In the lab, TiS2 (C2/m) shows a volume of 39.12 Å³/atom (diffraction). We ran GFN1-xTB (tight binding) on TiS2 [I41/amd] (remark: doubtful: it relaxed to a cell whose proportions differ from the given one's by over 8%) and found that its cell volume per atom is 19.9 Å³/atom.
When ZrN (Fm-3m) is measured, the volume is 11.99 Å³/atom (diffraction). We ran r²SCAN on rock-salt ZrN [Fm-3m] and found that its cell volume per atom is 12.1 Å³/atom.